Calculated properties

Within DFT (r2SCAN), LuMn4GeP [Pmn21] is found to have a largest atomic moment of 3.35 μB, a magnetisation of 0.00 T and a size of the spin polarisation at Fermi level of 0.0 %.
Ni₆GeBi₃S₄ [Cm] was studied in PET-MAD, harmonic (on a structure that the potential relaxed and DFT didn't), where its lowest optical phonon at Γ (negative if imaginary) by a learned potential equals 55 cm⁻¹, its highest phonon at Γ without the LO shift by a learned potential equals 379 cm⁻¹, its lowest phonon among the waves that double the cell (negative if imaginary) by a learned potential equals 26 cm⁻¹, its most imaginary phonon (negative, or 0 if there is none) by a learned potential equals 0 cm⁻¹, its top of the phonon spectrum by a learned potential equals 382 cm⁻¹ and its mean phonon frequency by a learned potential equals 165 cm⁻¹.
Sc₂ZrSe₄S [C2/m] was studied in hybrid DFT (HSE06), where its theoretical least direct gap equals 1.43 eV.
Cs₃Co₄O₈ [P4̄] was studied in hybrid DFT (HSE06), where its band gap by HSE06 equals 2.66 eV.
Within DFT (PBE), KLi₂MnS₄ [I4̄2m] is found to have a formation energy of -0.89 eV per atom.
Within r²SCAN+rVV10, Gd₂NBr₂ [R3̄m] is found to have a density of 7.05 g/cm³, an energy above competing phases of -12 meV/atom, a cohesive energy of 5.21 eV/atom and a states at Fermi level of 0.23 per eV per atom.
Si2H6S [P42nm] was studied in r²SCAN+D4, where its theoretical band gap equals 4.79 eV.
scheelite-type CaZnF₄ was studied in hybrid DFT (HSE06), where its theoretical least direct gap equals 7.62 eV, its density equals 3.87 g/cm³ and its energy above competing phases equals 6 meV/atom.
Within DFT (PBE), γ''-FeN is found to have a volume of 9.4 Å³ per atom. In the lab, it shows a volume of 9.99 Å³/atom (diffraction).
Within DFT (r2SCAN), InF₃ [R3̄c] is found to have a density of 4.82 g/cm³ and a cohesive energy of 4.06 eV/atom. When it is measured, the density is 4.39 g/cm³ (hexagonal, 298 K) and the cohesive energy is 4.31 eV per atom (heats of formation).
Mg₅Mn₂O₇ [I4/mmm] (double counting: following, kelvin: 600) was studied in PBEsol+DMFT at 600 K, paramagnetic, where its gap of the paramagnet by DMFT equals 3.5 eV, its paramagnet's largest lasting local moment along one axis by DMFT equals 4.8 μB and its largest instantaneous local moment along one axis by DMFT equals 4.84 μB.
Within r²SCAN+rVV10, Tl₂Cu₂SnSe₄ [Ccce] (nonmagnetic calculation) is found to have a density of 7.22 g/cm³ and a cohesive energy of 3.38 eV/atom.
Within DFT (r2SCAN), Rb₄OBr₂ [I4/mmm] is found to have a density of 3.36 g/cm³, an energy above competing phases of 8 meV/atom and a cohesive energy of 2.81 eV/atom.
Y₂RuGa₆ [Fm3̄m] was studied in rev-vdW-DF2, where its formation energy equals -0.56 eV per atom.
Li₂NiCoO₄ [P2/m] was studied in DFT (r2SCAN), where its formation energy equals -1.65 eV per atom.
Within DFT (r2SCAN), Cs₂Cd₂In [I4/mmm] is found to have a theoretical band gap of 0.00 eV.
Cr₃SiN [Cmcm] was studied in DFT (r2SCAN), where its density equals 5.85 g/cm³, its cohesive energy equals 4.39 eV/atom and its states at Fermi level equals 0.497 per eV per atom.
TlLaOSe [P2₁/m] was studied in DFT (r2SCAN), where its volume equals 25.6 Å³ per atom.
NaH₂PO₄·H₂O [Pna2₁] was studied in DFT (r2SCAN), where its magnetic moment equals 0.00 μB per atom.
LuHf₂TaO₈ [I4̄2m] was studied in hybrid DFT (HSE06), where its theoretical least direct gap equals 6.10 eV.
Within vdW-DF-cx, As₂S₃ [P6₃cm] is found to have a volume of 23.9 Å³ per atom. In experiments on As2S3 (P21/c), the volume is 23.14 Å³/atom (diffraction).
(C₄H₆O₄)(Br₂) [P1̄] was studied in r²SCAN+D4, where its volume equals 13.0 Å³ per atom.
Within DFT (r2SCAN), BeB₂O₄ [Cc] (nonmagnetic calculation) is found to have a formation energy of -2.67 eV per atom.
Within r²SCAN+U, Na₃FeO₄ [C2/c] is found to have a magnetic moment of 0.00 μB per atom.